amorphous ternary oxide containing gallium and zinc in a mole ratio of 1 to 1, O atom (bonded to 1 Ga and 2 Zn; to 2 Ga and 1 Zn without the defect; 3.40 Å from the defect) at an O vacancy (charge +2; the missing O was bonded to 1 Ga and 3 Zn; nearest metals Ga at 2.1 Å, Zn at 2.2 Å, Zn at 2.2 Å, Zn at 2.2 Å and Ga at 3.0 Å) by LAK on r2SCAN geometries (remark: such values missed their lab check; a learned potential made the glass; includes a lasting rearrangement of the glass) => C_Q(¹⁷O) 4.29 MHz
D023 ZrAl3 [I4/mmm] by rev-vdW-DF2 => V/N 17 Å³/atom; vs expt.: volume 17.28 Å³/atom (diffraction)